Calculated properties

K2SnBr4 (C2/m), (001) surface, 15.7 Å film / HISS / ionization potential 6.06 eV
In₃GaNAs₃ (Cm, No. 8), (010) facet, d_slab = 10.1 Å / HSE06 hybrid DFT / ionization potential 5.34 eV
wurtzite CdSe (P63mc), (10-10) surface, 7.5 Å film / r2SCAN+D4 / ionization potential 5.96 eV [experimental value: CdSe (P63mc): ionisation energy = 6.6 eV (photoemission threshold)]
FrZnI₃ (Cmc2₁, No. 36), (010) facet, d_slab = 22.1 Å / DFT (PBEsol) / ionization potential 5.88 eV
CsGaCl₃ (P1̄, No. 2), (010) facet, d_slab = 19.9 Å / r2SCAN-L / ionization potential 5.94 eV
TlBr (Cmcm), sheet, 4 layers / rev-vdW-DF2 / ionization potential 5.37 eV
Ba2SrCl6 (Immm), (100) surface, 10.1 Å film / HISS / ionization potential 7.65 eV
Li2TaO3 (C2/m), (010) surface, 4.4 Å film / LAK / ionization potential 4.89 eV
VTe2H (R3m), sheet, 1 layer / TASK / ionization potential 4.89 eV
In3Al2As4Sb (Imm2), (010) surface, 4.3 Å film / r2SCAN meta-GGA / ionization potential 4.97 eV
Tl₂Cu₂HfS₄ (C2/m, No. 12), (010) facet, d_slab = 3.7 Å / r2SCAN meta-GGA / ionization potential 5.27 eV
Ga2BN3 (Imm2), (100) surface, 8.8 Å film / DFT (PBEsol) / ionization potential 5.45 eV
SrZnO₂ (strontium zincate) (R3̄m, No. 166), (112̄0) facet, d_slab = 5.7 Å / DFT-LDA / ionization potential 4.70 eV
Rb₂NaMnH₆ (P3̄m1, No. 164), (112̄0) facet, d_slab = 11.9 Å / HSE06 hybrid DFT / ionization potential 3.18 eV
ScOI (scandium oxyiodide) (C2/m, No. 12), nanosheet, N = 2 layers / vdW-DF3-opt2 / ionization potential 5.87 eV
NiCuF₆ (R3̄, No. 148), (112̄0) facet, d_slab = 9.7 Å / HSE06 hybrid DFT (remark: doubtful: the run may have ended in a false, metastable or unconverged electronic or spin state) / ionization potential 10.70 eV
InGaSe₂ (P3m1, No. 156), nanosheet, N = 3 layers / HSE06@PBE (remark: doubtful) / ionization potential 5.73 eV
MoNCl₃ (molybdenum(VI) nitride trichloride) (P1̄, No. 2), nanosheet, N = 2 layers / vdW-DF2 / ionization potential 7.81 eV
MgCd₂Hg₂S₅ (I4̄m2, No. 119), (100) facet, d_slab = 4.1 Å / HSE06 hybrid DFT / ionization potential 6.38 eV
SnAu₂F₈, substitutional Hg on the Au site (Hg_Au) in a sheet, 1-in-6 replacement / HSE12s / ionization potential 9.91 eV
Ba2YO3F (P4/nmm), (100) surface, 10.8 Å film / r2SCAN meta-GGA / ionization potential 3.66 eV
In₃Al₂Sb₅ (Imm2, No. 44), (100) facet, d_slab = 9.0 Å / HSE06 hybrid DFT / ionization potential 5.08 eV
SrAu₂SiSe₄ (I222, No. 23), (010) facet, d_slab = 19.3 Å / vdW-DF2 / ionization potential 5.73 eV
KCuO₂ (potassium cuprate(III)), film with its surfaces parallel to the (100) planes, ca. 9 Å thick, outermost potassium exchanged for rubidium / HSE06 hybrid DFT / ionization potential 4.68 eV
Cs₂ReFBr₅ (I4mm, No. 107), (100) facet, d_slab = 3.7 Å / DFT (PBEsol) (remark: not the ground state) / ionization potential 5.08 eV
In₂AlAs₃ (P6₃mc, No. 186), (101̄0) facet, d_slab = 3.6 Å / HSE06 hybrid DFT / ionization potential 5.54 eV
Cd2HgO3 (R-3m), (10-10) surface, 5.9 Å film / HSE06 hybrid DFT / ionization potential 5.69 eV
GeBi₂S₄ (R3̄m, No. 166), nanosheet, 1L nanosheet / r2SCAN meta-GGA / ionization potential 6.22 eV
Sn₂HgS₃ (I4/mmm, No. 139), (100) facet, d_slab = 7.9 Å / HSE06 hybrid DFT / ionization potential 5.25 eV
YAgS2, (001) film, about 12 Å thick (on the ordered crystal's own axes) / HSE06 hybrid DFT / ionization potential 6.02 eV
Cd2ZnSeTe2 (I-4m2), (100) surface, 11.0 Å film / HSEsol / ionization potential 5.79 eV
RaCa₂As₂ (P3̄m1, No. 164), (112̄0) facet, d_slab = 4.9 Å / HISS / ionization potential 3.87 eV